{"formula": "bismuth selenoiodide (BiSeI)", "sg": "P2₁/m, No. 11", "xc": "PET-OMat-S+D3(BJ) (machine-learned potential)", "volume [Å³ per atom]": 35, "lab value": "BiSeI (Pnma): volume = 32.34 Å³/atom (293 K, diffraction)"}
{"formula": "CsCaP", "sg": "P4/nmm, No. 129", "xc": "DFT-LDA", "lowest zone-centre optic mode frequency (negative when imaginary) [cm^-1]": 50.38, "average electronic part of the relative permittivity": 6.278, "n∞ (orientational average)": 2.506, "refractive index difference ne − no": 0.015}
{"formula": "HfRhPtPd", "sg": "Pmmm", "xc": "SevenNet-l3i5 (machine-learned potential)", "remark": "without LO-TO splitting", "highest-frequency Γ mode without LO–TO splitting [cm^-1]": 200}
{"formula": "InSbNAs", "sg": "R3m, No. 160", "case": "constrained to the InGaNAs lattice", "xc": "DFT-LDA", "average DOS within approximately ±0.2 eV of the Fermi level [states/eV per atom]": 0.342}
{"formula": "Hg₂AuCu", "sg": "P4/mmm, No. 123", "xc": "DFT-LDA", "remark": "doubtful: it includes the strain energy of another functional's geometry", "mixing energy relative to Au₃Cu and Hg₃Cu in the Pm-3m structure [meV atom⁻¹]": -15.13}
{"formula": "LaAuSeTe", "sg": "R-3m", "case": "on the lattice of LaAgSeTe", "xc": "SevenNet-l3i5 (machine-learned potential)", "remark": "without LO-TO splitting", "highest-frequency Γ mode without LO–TO splitting [cm^-1]": 158}
{"formula": "A15 Ti₃Ir", "case": "(001) biaxial strain, ε = +2.4%", "xc": "DFT (PBEsol)", "volume [Å³ per atom]": 15, "lab value": "unstrained Ti3Ir (Pm-3n): volume = 15.71 Å³/atom (diffraction)"}
{"formula": "Ca₄H₇F", "sg": "P-43m, No. 215", "xc": "DFT (PBEsol)", "ΔHf [eV/atom]": -1.0}
{"formula": "ZnIn₂ZrN₄", "sg": "I-4, No. 82", "xc": "PBEsol0", "computed VBM–CBM gap [eV]": 3.2}
{"formula": "ordered K₁.₅Na₀.₅ZnSe₂", "sg": "Cm, No. 8", "xc": "DFT (PBEsol)", "volume [Å³ per atom]": 27}
{"formula": "MgCd3Se4", "sg": "P-43m", "case": "on the lattice of MgCd3S4", "xc": "r2SCAN meta-GGA", "mean nearest-neighbour (NN) spacing [Å]": 2.488, "average Se-site bond length (4 nearest neighbors) [Å]": 2.522}
{"formula": "Mg₄PdAl", "sg": "I422, No. 97", "xc": "DFT (PBEsol)", "bulk modulus K [GPa]": 61}
{"formula": "Nb₂Mo₃", "sg": "R-3m, No. 166", "case": "2 GPa", "xc": "r2SCAN meta-GGA", "a-axis lattice constant [Å]": 4.513, "lattice parameter c [Å]": 13.91, "density [g cm⁻³]": 9.615, "mean nearest-neighbour (NN) spacing [Å]": 2.740, "shortest bond length from Mo to its first coordination sphere [Å]": 2.730, "longest Mo–X distance (X = first-shell neighbor) [Å]": 2.802}
{"formula": "ordered Na₀.₈Cs₀.₂I", "sg": "Immm, No. 71", "xc": "HSE06 hybrid DFT", "ΔHf [eV/atom]": -1.5}
{"formula": "ordered Cs₀.₅Rb₀.₅H", "sg": "R3m, No. 160", "xc": "PBEsol+D4", "ΔHf [eV/atom]": -0.2}
{"formula": "Ge₆SeS₅", "sg": "Cm, No. 8", "xc": "rVV10", "remark": "doubtful: it relaxed to a cell whose proportions differ from the given one's by over 8%", "mh* (harmonic average over directions) [m0]": 0.681, "Hill shear modulus [GPa]": 18.60, "Young's modulus E in the Hill approximation [GPa]": 46.76, "highest Γ-point phonon frequency of the simulation cell [cm^-1]": 316.1, "mixing energy relative to GeSe and GeS in the R-3m structure [meV atom⁻¹]": 0.935, "ν (Hill average)": 0.257}
{"formula": "SrPtCu", "sg": "P-6m2", "xc": "vdW-DF-C09", "lowest zone-centre optic mode frequency (negative when imaginary) [cm^-1]": 105.9}
{"formula": "CsAu₃S₂", "sg": "P-3m1, No. 164", "xc": "HSE06 hybrid DFT", "remark": "doubtful: two programs disagree under PBEsol", "computed VBM–CBM gap [eV]": 3.1}
{"formula": "SrLaAg₂Ge₂", "sg": "P-3m1, No. 164", "xc": "MS-PBEl", "ΔHf [eV/atom]": -0.6}
{"formula": "TaVSi₂Sb₂", "sg": "P4mm, No. 99", "xc": "vdW-DF3-opt1", "volume [Å³ per atom]": 17}
{"formula": "AlSiS3", "sg": "P-31m", "xc": "r²SCAN+D4", "ΔHf [eV/atom]": -1.0}
{"formula": "Ti₂CuAl₃", "sg": "P3m1, No. 156", "xc": "PET-OMat-S (machine-learned potential)", "elastic stiffness coefficient c44 [GPa]": 47.82, "ν (Hill average)": 0.299, "longitudinal sound velocity vl (polycrystalline) [km/s]": 6.113, "isotropic aggregate VS [km/s]": 3.275, "elastic Debye temperature θD [K]": 433.0}
{"formula": "BeHgZn₂S₄", "sg": "R3m, No. 160", "xc": "DFT-LDA", "remark": "doubtful: it includes the strain energy of another functional's geometry", "ΔHf [eV/atom]": -0.7}
{"formula": "R-niobium pentoxide", "sg": "C2/m, No. 12", "case": "uniaxial [010] strain of -2%", "xc": "DFT (PBEsol)", "computed minimum vertical band gap [eV]": 2.852, "lab value": "unstrained Nb2O5 (orthorhombic, Pbam): band gap = 3.5 eV"}
{"formula": "ScAgSe₂", "sg": "P-42₁m, No. 113", "xc": "DFT (PBEsol)", "effective mass of electrons [m0]": 0.72}
{"formula": "ordered MgAl₀.₅In₁.₅Se₄", "sg": "R-3m, No. 166", "xc": "r2SCAN meta-GGA", "density [g cm⁻³]": 4.979, "mean nearest-neighbour (NN) spacing [Å]": 2.613, "a-axis lattice constant [Å]": 7.934, "lattice parameter c [Å]": 19.30, "mean nearest-neighbour (NN) distance of aluminum for a coordination number of 6 [Å]": 2.610, "mean nearest-neighbour (NN) distance of indium for a coordination number of 6 [Å]": 2.744}
{"formula": "YNbN2", "sg": "P63/mmc", "xc": "r²SCAN+SOC", "remark": "doubtful: the gap is so narrow that the bands may be crossed or inverted", "computed minimum vertical band gap [eV]": 0.372}
{"formula": "ordered Cd₀.₄Hg₀.₄Zn₀.₂Te", "sg": "Imm2, No. 44", "xc": "PET-OMat-S (machine-learned potential)", "ΔHf [eV/atom]": -0.3}
{"formula": "FeB-type titanium monoboride", "xc": "PBEsol+SOC", "average DOS within approximately ±0.2 eV of the Fermi level [states/eV per atom]": 0.509}
{"formula": "InAu2AsS4", "sg": "P1", "xc": "DFT (PBEsol)", "lowest zone-centre optic mode frequency (negative when imaginary) [cm^-1]": 29.79, "average electronic part of the relative permittivity": 9.266, "n∞ (orientational average)": 3.044}
{"formula": "ScAu₄In", "sg": "Cmmm, No. 65", "xc": "HSE06 hybrid DFT", "computed VBM–CBM gap [eV]": 0.0}
{"formula": "Hf2SnSe4Te2", "sg": "P3m1", "xc": "r²SCAN+D3(BJ)", "density [g cm⁻³]": 6.991, "mean nearest-neighbour (NN) spacing [Å]": 2.735, "a-axis lattice constant [Å]": 3.851, "lattice parameter c [Å]": 19.36, "average Sn-site bond length (6 nearest neighbors) [Å]": 2.805}